Computed values

| Formula | Space group | Case | Theory | Formation energy [eV per atom] | measured |
|---|---|---|---|---|---|
| Rb2NaSbSeS3 | #8 | - | r2SCAN+rVV10 | -1.02 | - |
| Cs2NaSbF6 | #225 | - | rev-vdW-DF2 | -2.74 | - |
| chalcopyrite magnesium silicon arsenide | - | - | HSE06 | -0.39 | - |
| Ag2NOF7 | #4 | - | r2SCAN+rVV10 | -1.01 | - |
| LiPo4Te3 | #129 | - | r2SCAN+rVV10 | -0.16 | - |
| NbSbO4 | #15 | - | r²SCAN | -2.19 | - |
| TbCuTe2 | #156 | - | r2SCAN+rVV10 | -1.05 | - |
| chromium arsenide | #194 | - | r²SCAN | -0.40 | - |
| FeCoNi2 | #59 | - | r²SCAN | -0.08 | - |
| CsAlSn4Ge | I-4m2 | - | r²SCAN | -0.09 | - |
| AgHgInS3 | #20 | - | r2SCAN+rVV10 | -0.43 | - |
| Mg2MoRe2O12 | #60 | without spin polarization | r²SCAN | -2.19 | - |
| TiNb3Te3I5 | #160 | - | r2SCAN+rVV10 | -0.67 | - |
| ZrP | Fm-3m | - | r²SCAN | -1.51 | - |
| Hf3Si2 | #127 | - | r²SCAN | -0.84 | - |
| D022 TaPd3 | #139 | - | r²SCAN | -0.48 | formation enthalpy -144.4 kJ/mol (direct synthesis calorimetry at 1473 K) |